Cu2NiPt [Pmm2] | PBEsol | volume per atom 12.1 Å³/atom
zircon-type LuPO4, P = 4 GPa | PET-MAD-S 1.6+D3(BJ) (machine-learned potential) | volume per atom 11.0 Å³/atom; vs expt.: LuPO4 (I41/amd) at ambient pressure: volume = 11.44 Å³/atom (298 K, diffraction)
rhombohedral perovskite NbKO3, +1% equibiaxial strain in (11-20) | AM05 | volume per atom 13.4 Å³/atom; vs expt.: unstrained NbKO3 (P4mm): volume = 12.98 Å³/atom (diffraction)
ZnNiSc2 [P4/mmm] | r2SCAN | volume per atom 17.0 Å³/atom
AuPdBa2P2 [P-6m2], P = 6 GPa | PBEsol | volume per atom 22.5 Å³/atom
Nb2Zr3TiN6 [P-6m2] | PET-MAD-S 1.6 (machine-learned potential) | volume per atom 11.1 Å³/atom
HgTe [Pnma] | rVV10 | volume per atom 34.4 Å³/atom; vs expt.: HgTe (F-43m): volume = 33.70 Å³/atom (diffraction)
Li4MgP2 [P42/mnm] | PET-OMAD-S (machine-learned potential) | volume per atom 14.7 Å³/atom
Na2BeGeSeS3 [P1] | r2SCAN | volume per atom 21.5 Å³/atom
A15 Mo3Sn [Pm-3n] | HSE06 | volume per atom 16.3 Å³/atom
Sn3CdCaO8 [Cm] | r²SCAN+rVV10 | volume per atom 13.5 Å³/atom
post-perovskite MgGeO3 [Cmcm], +0.75% uniaxial strain along [010] | PBEsol | volume per atom 9.2 Å³/atom; vs expt.: unstrained MgGeO3 (C2/c): volume = 10.88 Å³/atom (293 K, diffraction)